compound; symmetry; case; method; remark; result; experiment
C6CoCu3N6; P-31m; -; PBEsol; -; electron effective mass 2.02 mₑ; -
ordered Zr0.5Ti0.5N; Cm; -; PBEsol; -; average volume per atom 10.6 Å³ per atom; -
chalcopyrite ZnSnAs2; I-42d; -0.75% biaxial strain in the (001) plane; r2SCAN; -; theoretical band gap E_g 0.33 eV; unstrained ZnSnAs2 (I-42d): band gap = 0.67 eV
C2ErFe; Amm2; -; PBEsol; -; formation enthalpy -0.31 eV per atom; -
Pb2Zr3O8; C2/m; -; r2SCAN; -; ⟨d_NN⟩ (Zr site, 6-fold coordination) 2.113 Å; -
Sr4O2TeSe; Amm2; -; r2SCAN; -; theoretical smallest direct gap 2.061 eV; -
F4Np; I41/amd; -; SevenNet-0 (machine-learned potential); "doubtful: it relaxed to a cell whose proportions differ from the given one's by over 8%; without LO-TO splitting"; highest optical phonon frequency at Γ 410 1/cm; -
AgMnTiS4; Imma; -1.5% biaxial strain in the (001) plane; MACE-MPA-0 (machine-learned potential); -; "E_strained − E_unstrained 1.699 meV/atom; average in-plane normal stress (+ tensile, − compressive) -0.907 GPa"; -
Mn2HgS2Te; I-4m2; -; LDA; "not the ground state; doubtful: it includes the strain energy of another functional's geometry"; formation enthalpy 0.00 eV per atom; -
Ba2CoAl; R3m; -; HSE06; without LO-TO splitting; highest optical phonon frequency at Γ 255 1/cm; -
SiO2; P21/c; -; LDA; -; theoretical smallest direct gap 5.510 eV; SiO2 (P42/mnm): optical gap = 8.75 eV (single crystal, 290 K, optical absorption threshold)
ordered Ba1.5Sr0.5GeO3; P-3m1; -; rev-vdW-DF2; -; theoretical smallest direct gap 2.432 eV; -
Au4La3Pb4Y; C2/m; same cell size and shape as La3YAu4Ge4; HSE06; -; theoretical band gap E_g 0.00 eV; -
F6FeGaIn; C2; -; HISS; without LO-TO splitting; highest optical phonon frequency at Γ 532 1/cm; -
Co2PtNi4; Imm2; -; SevenNet-l3i5 (machine-learned potential); -; bulk modulus B_0 241 GPa; -
Co2Cu5Ni5; C2/m; -; HSE06; -; net magnetic moment μ 0.66 μB per atom; -